Calculated properties

formula	space group	case	observed	functional	remark	volume [Å³ per atom]
Hf2O	No. 136	-	-	PET-MAD-S 1.6 (machine-learned potential)	-	15.4
Cu3BaO4	No. 65	uniaxially strained by +2.25% along [001]	unstrained Cu3BaO4 (Cmmm): volume 14.97 Å³/atom (diffraction)	r2SCAN meta-GGA	-	15.2
In2Ni5	No. 66	(001) plane strained biaxially by +3%	-	PET-OMat-S (machine-learned potential)	-	14.1
PbSc3O	No. 221	-	-	SevenNet-l3i5 (machine-learned potential)	-	18.2
NaBBr4	Cmcm	-	-	DFT-LDA	-	26.8
Pd3V	No. 221	(001) plane strained biaxially by +0.5%	unstrained Pd3V (I4/mmm): volume 14.34 Å³/atom (diffraction)	r2SCAN meta-GGA	-	14.6
RhIr2CoY2	No. 12	-	-	HSE06 hybrid DFT	-	16.8
RhSnS	P21/c	-	-	PET-MAD-S 1.6 (machine-learned potential)	-	18.8
Al2Ga5InAs8	No. 5	at a pressure of 1.5 GPa	-	DFT (PBEsol)	-	22.9
C5H4N2O3Te2	No. 2	-	-	HSE06+D3	-	14.2
PbCdSeTe	No. 129	at a pressure of 2 GPa	-	MS-B86bl	-	28.3
IrLiCsCl6	No. 149	-	-	r2SCAN meta-GGA	-	30.2
Co4Ir2MoW	No. 38	-	-	mBEEF	-	12.4
C4H12Al2B12Cl12	No. 14	at a pressure of 1 GPa	C4H12Al2B12Cl12 (P21/c) at ambient pressure: volume 15.47 Å³/atom (100 K, diffraction)	HSE06+D3	-	14.4
Al3Pt2U	No. 191	-	-	HSE06 hybrid DFT	not the ground state; doubtful	17.7
Ni4Ru5Nb3	No. 47	-	-	HSE06 hybrid DFT	-	13.2
Cu6TaTi2	No. 191	at a pressure of 3 GPa	-	EAM (force field)	-	13.6
BaCaTaNbO6	F-43m	+2% uniaxial strain along [001]	-	r2SCAN+SOC	-	13.4
BiF3	No. 63	-	BiF3 (Fm-3m): volume 12.10 Å³/atom (295 K, diffraction)	DFT-LDA	-	12.9
TiSn2Pt2Se10	C2/m	at 3 GPa	-	r2SCAN+D3(BJ)	-	22.0
NiMo8	No. 139	-	-	HSE06 hybrid DFT	-	14.9
SnZrFr8Te8	No. 38	-	-	DFT (PBEsol)	-	51.2
Mg3Hg2S4Se	No. 160	-	-	PET-OMAD-S (machine-learned potential)	-	24.3
Sr2SeTe	P4/nmm	-	-	DFT (PBEsol)	-	38.3
CoMn3V2Ge2	No. 160	-	-	MACE-MPA-0 (machine-learned potential)	-	11.9
RbLi6VO6	R-3m	-	-	PBE+U	-	9.9
Sn3O4	No. 14	-	-	r2SCAN+rVV10	-	16.1
C6H10BrNO2	P-1	-	-	HSE06+D3	-	9.5
AuPd5	No. 123	-	-	EAM (force field)	-	15.1
Al2NiPt	No. 119	-	-	HSE03	-	13.2
Fe7Mn	No. 225	-	-	r2SCAN meta-GGA	-	12.5
SnSi5C2	No. 25	-	-	GFN1-xTB (tight binding)	doubtful: it relaxed to a cell whose proportions differ from the given one's by over 8%	14.7